First-principles data

Q: What does DFT (PBEsol) give for Fe5Co3PtNi (space group #99)?
A: The calculated band gap Eg is 0.00 eV.

Task: estimate the B1WC result for ordered Sn0.45Ge0.15Si0.4 (space group #5) (uniaxial strain ε = +2% along [001]).
Answer: calculated band gap Eg 0.40 eV

Q: What does HSEsol give for AuNiP (space group #129) (in the RhNiP lattice)?
A: The calculated band gap Eg is 0.00 eV.

Q: What does ωB97X give for Ba2Sr2PbGeS8 (space group Pm)?
A: The calculated band gap Eg is 7.13 eV.

Task: estimate the DD-r2SCANH result for Cd3Be2Te5 (space group #44).
Answer: calculated band gap Eg 2.42 eV

Task: estimate the hybrid DFT (HSE06) result for Na2TlSbO4 (space group I-42m).
Answer: calculated band gap Eg 3.69 eV

Q: What does HSE06+D3(BJ) give for SnBr2I2 (space group #15)?
A: The calculated band gap Eg is 3.07 eV.

Task: estimate the hybrid DFT (HSE06) result for Mg2TaO3 (space group #164).
Answer: calculated band gap Eg 0.00 eV

Q: What does vdW-DF-C09 give for Mo4Ru2NiAl9 (space group #99)?
A: The calculated band gap Eg is 0.00 eV.

Q: What does PBEsol+DMFT give for Mn3FeNi4 (space group #123)?
A: The calculated band gap Eg is 0.00 eV.

Task: estimate the DFT (r2SCAN) result for Ni3Sb4 (space group #12) (at 5 GPa).
Answer: calculated band gap Eg 0.00 eV

Task: estimate the DFT (LDA) result for Cu4MnSi2S7 (space group #5).
Answer: calculated band gap Eg 0.66 eV

Task: estimate the DFT (LDA) result for NbO2 (space group Pbca).
Answer: calculated band gap Eg 0.00 eV
Measurements on NbO2 (I41/a) find a band gap of 0.88 eV.

Task: estimate the hybrid DFT (HSE06) result for SrPdAuAsSb (space group #129).
Answer: calculated band gap Eg 0.00 eV

Q: What does DFT (r2SCAN) give for Mg5STe4 (space group Imm2)?
A: The calculated band gap Eg is 2.61 eV.

Task: estimate the DFT (r2SCAN) result for TiFe4In (space group F-43m) (+2.4% biaxial strain in the (111) plane, other dimensions held) (remark: doubtful).
Answer: calculated band gap Eg 0.00 eV

Q: What does hybrid DFT (HSE06) give for Cu2TeSe6 (space group #162) (in the Pd2TeSe6 lattice)?
A: The calculated band gap Eg is 0.00 eV.

Q: What does DFT (LDA) give for WSSe (space group P-6m2) (+1% biaxial strain in the (0001) plane)?
A: The calculated band gap Eg is 0.52 eV.
Measurements on WSSe (P3m1) find an optical gap of 1.89 eV (film, 1 layer, 4 K, reflectance contrast and photoluminescence).

Task: estimate the rMGGAC result for antiperovskite FeCo3N (uniaxial strain ε = +2.4% along [110]).
Answer: calculated band gap Eg 0.00 eV

Q: What does hybrid DFT (HSE06) give for VMoRh10 (space group #44)?
A: The calculated band gap Eg is 0.00 eV.

Q: What does DFT (PBEsol) give for CsInVCl6 (space group #149) (↑↑ spin arrangement)?
A: The calculated band gap Eg is 0.44 eV.

Task: estimate the DFT (r2SCAN) result for ZrTa6C7 (space group #12) (+2% (001) biaxial strain).
Answer: calculated band gap Eg 0.00 eV

Q: What does PBEsol+D3(BJ) give for Ga2Se2Te (space group #109) (+1% biaxial strain in (100), no Poisson relaxation) (remark: doubtful: the result may owe much to the strain of another method's geometry)?
A: The calculated band gap Eg is 1.62 eV.

Q: What does SG4 give for TiTa2C (space group #65) (in the ZrTa2C lattice)?
A: The calculated band gap Eg is 0.00 eV.